{"formula": "HfZrRu2N4", "sg": "P2/m", "xc": "PET-MAD-S 1.6 (machine-learned potential)", "shear modulus (Hill average) [GPa]": 153.0, "Young's modulus (Hill average) [GPa]": 388.8, "highest zone-centre vibration of the computed cell [cm⁻¹]": 651.1, "Poisson's ratio (Hill average)": 0.271, "longitudinal speed of sound in a polycrystal [km/s]": 6.854, "transverse speed of sound in a polycrystal [km/s]": 3.841}
{"formula": "ZrTiTa2V4Ge4", "sg": "Pmm2", "case": "superlattice, 1/1 stacking", "xc": "DFT-r2SCAN", "formation energy [eV/atom]": -0.6}
{"formula": "CsKBa2Sb2", "sg": "P-3m1", "case": "superlattice, 1/1 stacking", "xc": "DFT-PBEsol", "remark": "doubtful", "mean electronic relative permittivity": 9.947, "long-wavelength refractive index (mean over directions)": 3.154}
{"formula": "Heusler Co2MnSi", "sg": "Fm-3m", "xc": "DFT (LDA)", "magnetic moment [μB/atom]": 1.2, "observed": "saturation moment per atom = 1.225 μB"}
{"formula": "CoRhPt4", "sg": "Cmmm", "case": "1 + 1 superlattice", "xc": "DFT-r2SCAN", "density [g/cm³]": 17.97, "mean distance to the nearest neighbour [Å]": 2.687, "lattice constant a [Å]": 3.849, "lattice constant b [Å]": 11.71, "lattice constant c [Å]": 3.861, "mean distance from Rh to its 12 nearest neighbours [Å]": 2.704}
{"formula": "Zr6GeBi2", "sg": "P-6", "xc": "PET-MAD-S 1.6 (machine-learned potential)", "elastic constant C44 [GPa]": 57.33, "Poisson's ratio (Hill average)": 0.326, "longitudinal speed of sound in a polycrystal [km/s]": 4.374, "transverse speed of sound in a polycrystal [km/s]": 2.224, "elastic Debye temperature [K]": 261.0}
{"formula": "Cs2LaScCd2S6", "sg": "Amm2", "case": "superlattice, 2/2 stacking", "xc": "DFT-PBEsol", "remark": "doubtful: two programs disagree under PBEsol", "hole mass (harmonic mean over directions) [m_e]": 1.351}
{"formula": "FeCo2Ni2Pt", "sg": "Cm", "case": "superlattice, 2/2 stacking", "xc": "PET-OMat-S (machine-learned potential)", "volume [Å³/atom]": 12}
{"formula": "SiGeO4", "sg": "P2221", "case": "2 + 2 superlattice", "xc": "DFT-HSE06", "electron effective mass [m_e]": 0.56}
{"formula": "PtSiGe", "sg": "P4/nmm", "case": "superlattice, 1/1 stacking", "xc": "DFT-r2SCAN", "density [g/cm³]": 9.595, "mean distance to the nearest neighbour [Å]": 2.525, "lattice constant a [Å]": 4.134, "lattice constant c [Å]": 5.991, "mean distance from Si to its 4 nearest neighbours [Å]": 2.465, "mean distance from Ge to its 4 nearest neighbours [Å]": 2.647}
{"formula": "rutile TiO2", "sg": "P42/mnm", "xc": "DFT-PBEsol", "volume [Å³/atom]": 10, "observed": "volume = 10.40 Å³/atom (diffraction)"}
{"formula": "Au2ZnGeTe4", "sg": "I-4", "xc": "DFT-r2SCAN", "formation energy [eV/atom]": -0.2}
{"formula": "zinc-blende GaN", "sg": "F-43m", "xc": "DFT-PBEsol", "Vickers hardness (empirical estimate) [GPa]": 16.14, "longitudinal speed of sound in a polycrystal [km/s]": 7.355, "transverse speed of sound in a polycrystal [km/s]": 4.180, "elastic Debye temperature [K]": 615.4, "observed": "Knoop hardness = 1830 kgf/mm² (zincblende); GaN (P63mc): transverse speed of sound = 4.44 km/s (from the single-crystal elastic constants); GaN (wurtzite, P63mc): longitudinal speed of sound = 8 km/s, Debye temperature = 600 K"}
{"formula": "Pt2Rh2CuAl3", "sg": "Pmmm", "case": "1 + 1 superlattice", "xc": "optB88-vdW", "remark": "doubtful: it includes the strain energy of another functional's geometry", "formation energy [eV/atom]": -0.9}
{"formula": "LaAg2AlPb", "sg": "I4mm", "case": "superlattice, 1/1 stacking", "xc": "DFT-HSE06", "calculated band gap [eV]": 0.0}
{"formula": "Ir2TeSeF2", "sg": "P3m1", "case": "superlattice, 2/2 stacking", "xc": "rev-vdW-DF2", "volume [Å³/atom]": 18}
{"formula": "PbZnSeTe", "case": "2D form, parallel bilayer, Se-on-Zn stacking", "xc": "HISS", "remark": "doubtful", "electron affinity [eV]": 4.3}
{"formula": "V2IrRh", "sg": "Cmmm", "case": "superlattice, 1/1 stacking", "xc": "DFT-HSE06", "elastic Debye temperature [K]": 466.6}
{"formula": "UCo2Ni2Sn", "sg": "Imm2", "case": "superlattice, 1/1 stacking", "xc": "PET-OMat-S (machine-learned potential)", "highest zone-centre vibration of the computed cell [cm⁻¹]": 323.8}
{"formula": "ZrNi2Ge2", "sg": "I4/mmm", "xc": "SevenNet-l3i5 (machine-learned potential)", "shear modulus (Hill average) [GPa]": 33.34, "Young's modulus (Hill average) [GPa]": 93.21, "elastic constant C11 [GPa]": 176.2, "elastic constant C12 [GPa]": 132.1, "elastic constant C13 [GPa]": 136.6, "elastic constant C33 [GPa]": 219.5}
{"formula": "BaSrCuO3", "sg": "Pmmn", "case": "superlattice, 2/2 stacking", "xc": "DFT-PBEsol", "volume [Å³/atom]": 15}
{"formula": "HfTiZnN", "sg": "P2/c", "case": "superlattice, 2/2 stacking", "xc": "DFT-PBEsol", "volume [Å³/atom]": 14}
{"formula": "AgAu", "sg": "Pm-3m", "case": "superlattice, 1/1 stacking", "xc": "WC", "density of states within about 0.4 eV of the Fermi level [states/eV per atom]": 0.286}
{"formula": "ordered ZnGa0.5Al0.5", "sg": "C2/m", "xc": "DFT-HSE06", "formation energy [eV/atom]": 0.0}